Simulation summary

formula, space group, system, experiment, functional, volume [Å³ per atom]
AlTe, No. 160, -, -, r²SCAN+D3(BJ), 31.2
NiO3Pb, No. 148, -, -, MACE-MPA-0 (machine-learned potential), 16.1
moganite (SiO2), C2/c, +1.5% biaxial strain in the (010) plane, "unstrained SiO2 (C2/c): volume 12.67 Å³/atom (298 K, diffraction)", r²SCAN+D3(BJ)-ATM, 12.7
Sn2Pb9Si, P3m1, -, -, GGA-PBEsol, 38.2
CdMgO2, No. 122, -, -, MACE-MPA-0 (machine-learned potential), 14.4
In2N, No. 186, -, -, HSE, 17.1
Ag5SrZn, No. 119, -, -, SevenNet-l3i5 (machine-learned potential), 20.5
MgPb2Se3, P-3m1, -, -, PET-OMat-S (machine-learned potential), 26.9
BCu2GaSe4, No. 82, -, -, SevenNet-l3i5+D3(BJ) (machine-learned potential), 19.1
chalcopyrite AlCuS2, -, -, volume 18.38 Å³/atom (diffraction), PET-OMAD-S (machine-learned potential), 18.0
AgMg2Pd, No. 123, -, -, r²SCAN, 16.8
FO2PbSb, No. 11, -, -, rVV10, 18.5